Simulation summary

PET-OMAD-S (machine-learned potential) run on zinc-blende AlAs (F-43m) finished: mean lattice thermal conductivity at 300 K = 64.72 W/(m K), mean lattice thermal conductivity at 300 K with a single isotope of each element = 64.72 W/(m K) [experiment: thermal conductivity 0.8 W/(cm K) (zincblende)]
PET-OMat-S (machine-learned potential) run on O3-NaO₂Rh (R-3m), -4.5% isotropic strain within the (0001) plane finished: mean lattice thermal conductivity at 300 K = 28.66 W/(m K), lattice thermal conductivity across the c axis at 300 K = 39.41 W/(m K), lattice thermal conductivity along the c axis at 300 K = 7.144 W/(m K), mean lattice thermal conductivity at 300 K with a single isotope of each element = 28.70 W/(m K)
GGA-PBEsol run on NaCl-type SSr finished: mean lattice thermal conductivity at 300 K = 12.66 W/(m K), mean lattice thermal conductivity at 300 K with a single isotope of each element = 12.77 W/(m K)
PET-MAD-S 1.6 (machine-learned potential) run on K2NiF4-type Ba₂O₄Sn finished: mean lattice thermal conductivity at 300 K = 6.322 W/(m K), lattice thermal conductivity across the c axis at 300 K = 6.996 W/(m K), lattice thermal conductivity along the c axis at 300 K = 4.974 W/(m K), mean lattice thermal conductivity at 300 K with a single isotope of each element = 6.366 W/(m K)
PET-MAD-S 1.6+D3(BJ) (machine-learned potential) run on wurtzite AlN (P63mc), +2% biaxial strain in the (0001) plane finished: mean lattice thermal conductivity at 300 K = 247.6 W/(m K), lattice thermal conductivity across the c axis at 300 K = 246.6 W/(m K), lattice thermal conductivity along the c axis at 300 K = 249.5 W/(m K), mean lattice thermal conductivity at 300 K with a single isotope of each element = 247.8 W/(m K) [experiment: unstrained AlN (2H, P63mc): thermal conductivity 2.85 W/(cm K); unstrained AlN (P63mc): thermal conductivity 285 W/(m K) (300 K), thermal conductivity 180 W/(m K) (substrate ceramic)]
PET-MAD-S 1.6 (machine-learned potential) run on MgMoN2 (P63/mmc), +1% biaxial strain in the (0001) plane finished: mean lattice thermal conductivity at 300 K = 44.33 W/(m K), lattice thermal conductivity across the c axis at 300 K = 53.73 W/(m K), lattice thermal conductivity along the c axis at 300 K = 25.52 W/(m K), mean lattice thermal conductivity at 300 K with a single isotope of each element = 54.59 W/(m K)
PET-OMAD-S (machine-learned potential) run on rhombohedral K₄P₂Zn (R-3m) finished: mean lattice thermal conductivity at 300 K = 1.027 W/(m K), lattice thermal conductivity across the c axis at 300 K = 1.062 W/(m K), lattice thermal conductivity along the c axis at 300 K = 0.956 W/(m K), mean lattice thermal conductivity at 300 K with a single isotope of each element = 1.030 W/(m K)
GGA-PBEsol run on 3R-CuGaO₂, under 2.5 GPa (remark: doubtful) finished: mean lattice thermal conductivity at 300 K = 30.70 W/(m K), lattice thermal conductivity along the c axis at 300 K = 43.63 W/(m K), mean lattice thermal conductivity at 300 K with a single isotope of each element = 31.23 W/(m K)
GGA-PBEsol run on SeZn, uniaxially strained by -1% along [001] finished: mean lattice thermal conductivity at 300 K = 19.62 W/(m K), lattice thermal conductivity across the c axis at 300 K = 19.63 W/(m K), lattice thermal conductivity along the c axis at 300 K = 19.61 W/(m K), mean lattice thermal conductivity at 300 K with a single isotope of each element = 20.64 W/(m K) [experiment: unstrained SeZn (F-43m): thermal conductivity 19 W/(m K) (300 K), thermal conductivity 0.19 W/(cm K) (300 K, lattice part), thermal conductivity 18 W/(m K) (polycrystal, CVD)]
PET-OMAD-S (machine-learned potential) run on rhombohedral ordered In₀.₅Al₀.₅N (R3m) finished: mean lattice thermal conductivity at 300 K = 74.05 W/(m K), lattice thermal conductivity across the c axis at 300 K = 80.31 W/(m K), lattice thermal conductivity along the c axis at 300 K = 61.54 W/(m K), mean lattice thermal conductivity at 300 K with a single isotope of each element = 74.79 W/(m K)
PET-MAD-S 1.6+D3(BJ) (machine-learned potential) run on 2H-CuInO₂ (P6₃/mmc), under 4 GPa finished: mean lattice thermal conductivity at 300 K = 14.79 W/(m K), lattice thermal conductivity across the c axis at 300 K = 13.93 W/(m K), lattice thermal conductivity along the c axis at 300 K = 16.52 W/(m K), mean lattice thermal conductivity at 300 K with a single isotope of each element = 14.94 W/(m K)
PET-MAD-S 1.6 (machine-learned potential) run on hexagonal ordered Mg₀.₅Zn₀.₅O (P-6m2), -2% isotropic strain within the (0001) plane finished: mean lattice thermal conductivity at 300 K = 24.79 W/(m K), lattice thermal conductivity across the c axis at 300 K = 20.17 W/(m K), lattice thermal conductivity along the c axis at 300 K = 34.04 W/(m K), mean lattice thermal conductivity at 300 K with a single isotope of each element = 26.07 W/(m K)
PET-MAD-S 1.6 (machine-learned potential) run on magnesite (MgCO3) (R-3c), at 6 GPa finished: mean lattice thermal conductivity at 300 K = 22.62 W/(m K), lattice thermal conductivity across the c axis at 300 K = 22.07 W/(m K), lattice thermal conductivity along the c axis at 300 K = 23.74 W/(m K), mean lattice thermal conductivity at 300 K with a single isotope of each element = 23.15 W/(m K) [experiment: MgCO3 (R-3c) at ambient pressure: thermal conductivity 7.32 W/(m K) (polycrystal, 99% dense, 308 K, steady state); MgCO3 (magnesite, R-3c) at ambient pressure: thermal conductivity 5.83 W/(m K) (polycrystal, 298 K)]
PET-OMat-S (machine-learned potential) run on tetragonal PbTiO3 (P4mm), at 10 GPa finished: mean lattice thermal conductivity at 300 K = 4.977 W/(m K), lattice thermal conductivity across the c axis at 300 K = 5.495 W/(m K), lattice thermal conductivity along the c axis at 300 K = 3.939 W/(m K), mean lattice thermal conductivity at 300 K with a single isotope of each element = 4.994 W/(m K) [experiment: PbTiO3 (P4mm) at ambient pressure: thermal conductivity 2 W/(m K) (single crystal)]
PET-OMat-S (machine-learned potential) run on β-Mg3As2 (P-3m1) (remark: doubtful) finished: mean lattice thermal conductivity at 300 K = 1.587 W/(m K), lattice thermal conductivity across the c axis at 300 K = 1.536 W/(m K), lattice thermal conductivity along the c axis at 300 K = 1.689 W/(m K), mean lattice thermal conductivity at 300 K with a single isotope of each element = 1.596 W/(m K)
PET-OMat-S (machine-learned potential) run on Li2O (Fm-3m), -1.2% biaxial strain in the (111) plane finished: mean lattice thermal conductivity at 300 K = 21.08 W/(m K), lattice thermal conductivity across the c axis at 300 K = 21.59 W/(m K), lattice thermal conductivity along the c axis at 300 K = 20.05 W/(m K), mean lattice thermal conductivity at 300 K with a single isotope of each element = 21.81 W/(m K)
PET-OMat-S (machine-learned potential) run on tetragonal ordered Sc₀.₅In₀.₅N (P4/mmm), under 12 GPa finished: mean lattice thermal conductivity at 300 K = 23.15 W/(m K), lattice thermal conductivity across the c axis at 300 K = 25.31 W/(m K), lattice thermal conductivity along the c axis at 300 K = 18.82 W/(m K), mean lattice thermal conductivity at 300 K with a single isotope of each element = 23.18 W/(m K)
GGA-PBEsol run on rock-salt SrTe (Fm-3m) finished: mean lattice thermal conductivity at 300 K = 9.230 W/(m K), mean lattice thermal conductivity at 300 K with a single isotope of each element = 9.524 W/(m K)
PET-MAD-S 1.6 (machine-learned potential) run on luzonite-type Ga₀.₇₅Al₀.₂₅As finished: mean lattice thermal conductivity at 300 K = 32.06 W/(m K), mean lattice thermal conductivity at 300 K with a single isotope of each element = 32.67 W/(m K)
GGA-PBEsol run on hafnon (HfO₄Si) finished: mean lattice thermal conductivity at 300 K = 19.08 W/(m K), lattice thermal conductivity across the c axis at 300 K = 18.47 W/(m K), lattice thermal conductivity along the c axis at 300 K = 20.29 W/(m K), mean lattice thermal conductivity at 300 K with a single isotope of each element = 19.20 W/(m K) [experiment: thermal conductivity 13.3 W/(m K) (polycrystal, 97.6% dense, 303 K, laser flash and hot disk), thermal conductivity 11 W/(m K) (polycrystal, 295 K)]
PET-OMat-S (machine-learned potential) run on orthorhombic B₃NP₂ (Imm2) (remark: doubtful) finished: mean lattice thermal conductivity at 300 K = 103.8 W/(m K), mean lattice thermal conductivity at 300 K with a single isotope of each element = 109.0 W/(m K)
PET-OMat-S (machine-learned potential) run on tetragonal ordered Li₂Se₀.₅S₀.₅ (P4/mmm) finished: mean lattice thermal conductivity at 300 K = 6.665 W/(m K), lattice thermal conductivity across the c axis at 300 K = 7.135 W/(m K), lattice thermal conductivity along the c axis at 300 K = 5.725 W/(m K), mean lattice thermal conductivity at 300 K with a single isotope of each element = 6.965 W/(m K)
PET-OMat-S (machine-learned potential) run on antifluorite K₂S, uniaxially strained by +2% along [111] finished: mean lattice thermal conductivity at 300 K = 2.704 W/(m K), lattice thermal conductivity across the c axis at 300 K = 2.743 W/(m K), lattice thermal conductivity along the c axis at 300 K = 2.626 W/(m K), mean lattice thermal conductivity at 300 K with a single isotope of each element = 2.720 W/(m K)
PET-OMat-S (machine-learned potential) run on antifluorite Na₂O finished: mean lattice thermal conductivity at 300 K = 6.787 W/(m K), mean lattice thermal conductivity at 300 K with a single isotope of each element = 6.788 W/(m K)
PET-MAD-S 1.6 (machine-learned potential) run on rock-salt BaTe (Fm-3m) finished: mean lattice thermal conductivity at 300 K = 8.045 W/(m K), mean lattice thermal conductivity at 300 K with a single isotope of each element = 8.263 W/(m K)
GGA-PBEsol run on cubic AsB finished: mean lattice thermal conductivity at 300 K = 1222 W/(m K), mean lattice thermal conductivity at 300 K with a single isotope of each element = 1405 W/(m K) [experiment: thermal conductivity 11.4 W/(cm K), or 1140 W/(m K) (zincblende)]
PET-MAD-S 1.6 (machine-learned potential) run on zinc-blende CdSe, +1.6% isotropic strain within the (001) plane finished: mean lattice thermal conductivity at 300 K = 9.582 W/(m K), lattice thermal conductivity across the c axis at 300 K = 9.666 W/(m K), lattice thermal conductivity along the c axis at 300 K = 9.415 W/(m K), mean lattice thermal conductivity at 300 K with a single isotope of each element = 9.852 W/(m K) [experiment: unstrained CdSe (P63mc): thermal conductivity 7.498 W/(m K) (295 K, photopyroelectric diffusivity and effusivity); unstrained CdSe (hexagonal, P63mc): thermal conductivity 6.9 W/(m K) (single crystal, along c); unstrained CdSe (hexagonal, point group 6mm, P63mc): thermal conductivity 6.2 W/(m K) (single crystal, in the basal plane, 293 K)]
PET-MAD-S 1.6 (machine-learned potential) run on 3R-CuO₂Sc, +3% isotropic strain within the (10-10) plane finished: mean lattice thermal conductivity at 300 K = 18.82 W/(m K), lattice thermal conductivity across the c axis at 300 K = 14.15 W/(m K), lattice thermal conductivity along the c axis at 300 K = 28.16 W/(m K), mean lattice thermal conductivity at 300 K with a single isotope of each element = 19.14 W/(m K)
GGA-PBEsol run on FLi, under 12 GPa finished: mean lattice thermal conductivity at 300 K = 37.74 W/(m K), mean lattice thermal conductivity at 300 K with a single isotope of each element = 38.42 W/(m K) [experiment: FLi (Fm-3m) at ambient pressure: thermal conductivity 14.09 W/(m K) (300 K)]
PET-MAD-S 1.6 (machine-learned potential) run on tetragonal Si₂Sn (I-4m2) finished: mean lattice thermal conductivity at 300 K = 43.43 W/(m K), lattice thermal conductivity across the c axis at 300 K = 47.98 W/(m K), lattice thermal conductivity along the c axis at 300 K = 34.33 W/(m K), mean lattice thermal conductivity at 300 K with a single isotope of each element = 48.08 W/(m K)
PET-OMat-S (machine-learned potential) run on half-Heusler NiSbSc (F-43m) finished: mean lattice thermal conductivity at 300 K = 12.51 W/(m K), mean lattice thermal conductivity at 300 K with a single isotope of each element = 12.89 W/(m K) [experiment: thermal conductivity 8.1 W/(m K) (295 K, measured total)]
PET-OMat-S (machine-learned potential) run on MgAgAs-type GePtTi finished: mean lattice thermal conductivity at 300 K = 21.45 W/(m K), mean lattice thermal conductivity at 300 K with a single isotope of each element = 22.16 W/(m K)